| Compound | Space group | System | Theory | Remark | Result | observed |
|---|---|---|---|---|---|---|
| ordered Pt2Ge0.5Si0.5 | P-6m2 | pressure: 2.5 GPa | PBEsol | - | electronic DOS in a window of about ±0.2 eV centered on the Fermi energy 0.462 states/eV per atom | - |
| Zr4Nb2C3N3 | P-3m1 | under uniaxial strain of +3.6% in the [11-20] direction | PBEsol | - | atomic volume 12.0 A^3/atom | - |
| ZrS2 | P2_1/c | biaxial ε∥ = -1.6%, (010) plane | GFN1-xTB (tight binding) | - | direction-averaged hole mass mh (harmonic mean) 0.766 m0; strain energy per atom 2.269 meV/atom; avg. in-plane stress (+ = tension) -1.061 GPa | - |
| ordered NiGe0.25Si0.75 | P2_1 | - | PBE | - | atomic volume 12.6 A^3/atom | - |
| trigonal Te | P3221 | +1.6% biaxial strain in the (0001) plane | PBEsol+D3(BJ) | - | lowest q = 0 optical phonon frequency ν_opt (minus sign if imaginary) 81.97 cm⁻¹ | - |
| Ba4HfO6 | R-3c | biaxial ε∥ = +1%, (0001) plane | PBE0@PBE | - | computed direct band gap 5.344 eV | - |
| AgCd2CCl | P4/mmm | - | B3LYP | - | computed direct band gap 2.034 eV | - |
| RuCo3PtSi10 | Imm2 | - | r2SCAN | - | E_f -0.39 eV atom⁻¹ | - |
| ilmenite-type MnNiO3 | - | biaxial ε∥ = -0.8%, (0001) plane | PBEsol | - | cell parameter a 4.813 Å; lattice constant c 13.48 Å; density 5.954 g/cm^3; mean distance to the closest neighbouring atom 1.874 Å; smallest first-neighbour distance of manganese 1.858 Å; maximum distance from Mn to its first-shell neighbors 1.941 Å | unstrained MnNiO3 (ilmenite, R-3): a = 4.901 Å (298 K) |
| MoSeTe | P-3m1 | - | PBE+D3(BJ) | - | computed energy gap 0.33 eV | - |
| D023 ZrAl3 | I4/mmm | at 8 GPa | TPSS | - | electronic DOS in a window of about ±0.2 eV centered on the Fermi energy 0.256 states/eV per atom | - |
| TiN | - | at the lattice parameters of ZrN | MACE-MPA-0 (machine-learned potential) | - | speed of sound (longitudinal, polycrystalline) 6.470 km s⁻¹; transverse sound velocity vt of the polycrystalline aggregate 3.849 km s⁻¹; elastic Debye temperature θD 550.5 K | unstrained TiN (B1, Fm-3m): Debye temperature 636 K (calorimetric, computed per mole of metal atoms only, low-temperature specific heat) |
| HfSi2O6 | C222 | at the lattice parameters of GeSi2O6 | PBE | - | mean distance to the closest neighbouring atom 1.629 Å; ⟨d⟩ from the Hf site to its 4 NNs 1.915 Å | - |
| BiSbSe3 | - | atomically thin sheet | PBEsol | without LO-TO splitting | highest-frequency Γ mode without LO–TO splitting 201 cm⁻¹ | - |
| ScGaN2 | R-3m | on the lattice of ScAlN2 | SCAN | - | computed direct band gap 3.395 eV | - |
| orthorhombic GeS | Pnma | -1.5% biaxial strain in the (100) plane | rev-vdW-DF2 | - | cell parameter a 10.62 Å; cell length b 3.630 Å; lattice constant c 4.213 Å; density 4.281 g/cm^3; mean distance to the closest neighbouring atom 2.452 Å; smallest first-neighbour distance of sulfur 2.452 Å | GeS (Pnma): a = 10.481, b = 3.646, c = 4.299 Å (diffraction, on the paper's own axes); unstrained GeS (orthorhombic, Pnma): density 4.24 g/cm³ (single crystal, calculated from X-ray cell) |
| MoPt | P-6m2 | biaxial ε∥ = -2%, (0001) plane | MEAM (force field) | - | atomic volume 14.7 A^3/atom | - |
| CuAu-type In0.5Ga0.5As | - | - | PBEsol+SOC | - | energy per atom referenced to the P3m1 structure -18.45 meV/atom | - |
| RuZrN2 | P-6m2 | - | PW91 | - | atomic volume 11.3 A^3/atom | - |
| TiWO5 | Pmma | - | PBE | - | E_f -2.38 eV atom⁻¹ | - |
| GaBP2 | P3m1 | - | PBE | - | average electron effective mass 0.32 m0 | - |
| B2 NiMn | Pm-3m | - | r2SCAN | - | net magnetization 2.36 μB per atom | - |
| P | - | atomically thin sheet, strained -0.8% along both in-plane axes | vdW-DF-C09 | - | computed energy gap 0.61 eV | - |
| ScMn6GaSn5 | P-6m2 | - | PBE | - | net magnetization 1.03 μB per atom | - |
| CsGaRe2O6 | P4/mmm | +2.25% shear strain between [100] and [001] | MACE-MPA-0 (machine-learned potential) | - | strain energy per atom 1.016 meV/atom; shear stress 1.044 GPa | - |
| RuPd2Ni3Si3 | Amm2 | - | SevenNet-l3i5 (machine-learned potential) | - | lowest q = 0 optical phonon frequency ν_opt (minus sign if imaginary) 94.18 cm⁻¹ | - |
| BaSrHfPbO6 | F-43m | - | SCAN | doubtful | direction-averaged hole mass mh (harmonic mean) 1.273 m0 | - |
| Al2Cu | I4/mmm | at 6 GPa | PBE | - | electronic DOS in a window of about ±0.2 eV centered on the Fermi energy 0.362 states/eV per atom | - |
| BaAl2TiO6 | P4/mmm | - | rSCAN | - | computed direct band gap 1.010 eV | - |
| MgMnSe2 | P-4m2 | - | r2SCAN | - | maximum spin magnetic moment on a single atom 4.277 μB | - |
| W3MoGeSi7 | Imm2 | - | PBEsol | - | maximum distance from W to its first-shell neighbors 2.677 Å | - |
| InGa2N2Sb | Imm2 | biaxial ε∥ = +1%, (001) plane | MACE-MPA-0 (machine-learned potential) | - | atomic volume 17.6 A^3/atom | - |